Experiment gives Ni2MnSn (Fm-3m) a formation enthalpy of -119 kJ/mol (give or take 0.03, by high-temperature direct reaction calorimetry). Within r2SCAN, Ni₂MnSn in P4/mmm is found to have an enthalpy of formation of -0.22 eV/atom.

Within r2SCAN, NaCdCl₃ in R-3 is found to have a r2SCAN high-frequency relative permittivity of 2.91.

Within r2SCAN, NiBe₆BC₂ in I4/mmm (no spin) is found to have a ρ of 3.42 g/cc, a cohesive energy of 4.99 eV/atom and a DOS at the Fermi level of 0.18 per eV per atom.

LiH₅TeO₆ in P1 (no spin) was studied in r2SCAN+rVV10, where its V/N equals 8.6 Å³/atom.

Within r2SCAN+U, NaScV₃O₅ in P2/m is found to have a V/N of 10.7 Å³/atom.

NaMgCoF₅ in Cm was studied in PBE, where its largest atom-resolved magnetic moment equals 2.40 μB, its magnetization equals 0.00 T and its energy change from FM to the most stable non-FM ordering equals -5 meV per magnetic atom.

Within r2SCAN, Li₇Ir in Fm-3m is found to have a net spin moment of 0.00 Bohr magnetons per atom.

Within HSE06, LiAgO₂ in Imm2 is found to have a calculated bandgap of 1.99 eV.

Within r2SCAN, CeRhGe₃ in I4mm is found to have a ρ of 7.85 g/cc, an energy relative to competing phases of -40 meV/atom, a cohesive energy of 4.97 eV/atom and a DOS at the Fermi level of 0.33 per eV per atom.

KMn2O4 in P21/m was studied in r2SCAN, where its enthalpy of formation equals -2.08 eV/atom.

Within r2SCAN, KVO₂ in I-42d is found to have a largest atom-resolved magnetic moment of 1.46 μB, a magnetization of 0.38 T, an unsigned degree of spin polarisation at E_F of 100 % and an energy change from FM to the most stable non-FM ordering of 15.8 meV per magnetic atom.

Within r2SCAN+rVV10, RbYMg₂Se₄ in R-3m is found to have an enthalpy of formation of -1.71 eV/atom.

Pr₃Ni₃Bi₄ in I-43d was studied in r2SCAN, where its ρ equals 9.87 g/cc, its energy relative to competing phases equals 80 meV/atom and its DOS at the Fermi level equals 0.74 per eV per atom.

Within HSE06, PbPtO₂ in Imma is found to have a calculated bandgap of 1.05 eV.

Cr7B10 in Cmmm was studied in r2SCAN, where its largest atom-resolved magnetic moment equals 1.69 μB, its magnetization equals 0.02 T, its unsigned degree of spin polarisation at E_F equals 5 % and its energy change from FM to the most stable non-FM ordering equals -9 meV per magnetic atom.

Within r2SCAN, RbPt₂S₃ in P-3m1 is found to have a ρ of 6.41 g/cc and a cohesive energy of 4.31 eV/atom.

Ta₃Re in Fm-3m was studied in r2SCAN, where its G equals 79 GPa and its elastic modulus (E) equals 213 GPa.

Ca2Co2O5 in Ima2 was studied in r2SCAN+U, where its magnetization equals 0.22 T, its unsigned degree of spin polarisation at E_F equals 79 % and its energy change from FM to the most stable non-FM ordering equals -37 meV per magnetic atom.

Hg2In4Bi3 in R-3m was studied in r2SCAN, where its ρ equals 9.64 g/cc, its energy relative to competing phases equals 88 meV/atom, its cohesive energy equals 1.90 eV/atom and its DOS at the Fermi level equals 0.37 per eV per atom.

Within r2SCAN, Aurivillius oxyfluoride Bi₂NiO₂F₄ in I4/mmm is found to have a net spin moment of 0.00 Bohr magnetons per atom.

Within r2SCAN, MgCdV₂O₆ in P2₁/m is found to have a ρ of 4.49 g/cc, an energy relative to competing phases of 25 meV/atom and a cohesive energy of 5.37 eV/atom.

Within HSE06, KBa₂LaS₄ in Cmmm is found to have a calculated direct band gap of 3.28 eV.

S₅O₈Cl₆ in C2 was studied in r2SCAN+D4, where its enthalpy of formation equals -0.71 eV/atom.

In the lab, CrNbF6 (I4/mmm) shows a volume of 16.22 Å³/atom (293 K, diffraction). CrNbF6 in P-1 was studied in r2SCAN+U, where its V/N equals 14.4 Å³/atom.

Within r2SCAN, Nd₂GaGe₂ in Cmcm is found to have a V/N of 23.6 Å³/atom.

Rb₃CrO₄ in P2₁ was studied in r2SCAN+U (remark: the magnetic order is undecided), where its largest atom-resolved magnetic moment equals 0.77 μB, its magnetization equals 0.07 T and its energy change from FM to the most stable non-FM ordering equals 0.0 meV per magnetic atom.

When Th (Fm-3m) is measured, the bulk modulus is 57.7 GPa (cubic, 298 K). Th in Fm-3m was studied in r2SCAN, where its bulk modulus equals 56 GPa.

Within r2SCAN, Na₂Fe₅O₈ in C2 is found to have a largest atom-resolved magnetic moment of 3.44 μB, a magnetization of 0.23 T and an energy change from FM to the most stable non-FM ordering of -382 meV per magnetic atom.

Within r2SCAN, SrCrMoO₇ in Aem2 is found to have a V/N of 16.9 Å³/atom.

Within r2SCAN+rVV10, SrYb₂(PO₄)₂ in R-3m is found to have an enthalpy of formation of -3.13 eV/atom.

Within r2SCAN0, Si₂O₃(CO₃) in C2 is found to have a calculated direct band gap of 8.34 eV, a ρ of 1.98 g/cc and an energy relative to competing phases of 88 meV/atom.

Na₂Li₃Si₂H₁₃ in P321 was studied in r2SCAN, where its net spin moment equals 0.00 Bohr magnetons per atom.